First-principles data

Sc₄Co in I4/m, +1% (100) biaxial strain, out-of-plane dimension fixed / r2SCAN meta-GGA (remark: without LO-TO splitting) / highest zone-center phonon 231 cm⁻¹
Hf3TiIn in Imm2 / HSE06 hybrid DFT (remark: without LO-TO splitting) / highest zone-center phonon 231 cm⁻¹
ZrRuNiZn in F4̄3m / HSE06 hybrid DFT (remark: without LO-TO splitting) / highest zone-center phonon 216 cm⁻¹
RbSiH2 in C2, -1% biaxial strain in the (100) plane / r2SCAN meta-GGA (remark: without LO-TO splitting) / highest zone-center phonon 1942 cm⁻¹
Ba₂RuInO₆ in Fm3̄m, +1.5% (111) biaxial strain, out-of-plane dimension fixed / HSE06 hybrid DFT (remark: not the ground state; without LO-TO splitting) / highest zone-center phonon 750 cm⁻¹
GeRu₂O₆ in P3̄1m / GAM (remark: without LO-TO splitting) / highest zone-center phonon 672 cm⁻¹
zinc-blende CdSe, uniaxial strain ∥ [110]: -3% / optB86b-vdW (remark: without LO-TO splitting) / highest zone-center phonon 169 cm⁻¹; vs experiment: unstrained CdSe (zincblende, F-43m): zone-centre TO phonon 169 cm⁻¹ (300 K)
RbAu₂PS₄ in I222 / MACE-MPA-0 (machine-learned potential) (remark: without LO-TO splitting) / highest zone-center phonon 471 cm⁻¹
Li2CsI3 in P-4m2, at 4 GPa / r2SCAN meta-GGA (remark: without LO-TO splitting) / highest zone-center phonon 394 cm⁻¹
TiAuAg₂ in I4/mmm / DFT (PBEsol) (remark: without LO-TO splitting) / highest zone-center phonon 221 cm⁻¹
Pt₅Ni in P4/mmm / HSE06 hybrid DFT (remark: doubtful; without LO-TO splitting) / highest zone-center phonon 235 cm⁻¹
InGeS3 in C2/m, -3% biaxial strain in the (001) plane, other dimensions held / rVV10 (remark: without LO-TO splitting) / highest zone-center phonon 411 cm⁻¹
GaBr₂I in C2/m, pressurized to 4 GPa / DFT-LDA (remark: without LO-TO splitting) / highest zone-center phonon 321 cm⁻¹
alpha-MgSO₄, pressurized to 2.5 GPa / DFT (PBEsol) (remark: without LO-TO splitting) / highest zone-center phonon 1262 cm⁻¹; vs experiment: MgSO4 (Pnma) at ambient pressure: highest zone-centre phonon 1256 cm⁻¹ (powder, Raman spectroscopy)
NaAlSbH in P6₃mc / HSE06 hybrid DFT (remark: without LO-TO splitting) / highest zone-center phonon 1673 cm⁻¹
rhombohedral MoS₂ / rVV10 (remark: without LO-TO splitting) / highest zone-center phonon 441 cm⁻¹; vs experiment: MoS2 (P63/mmc): highest zone-centre phonon 470 cm⁻¹ (300 K, infrared reflectivity)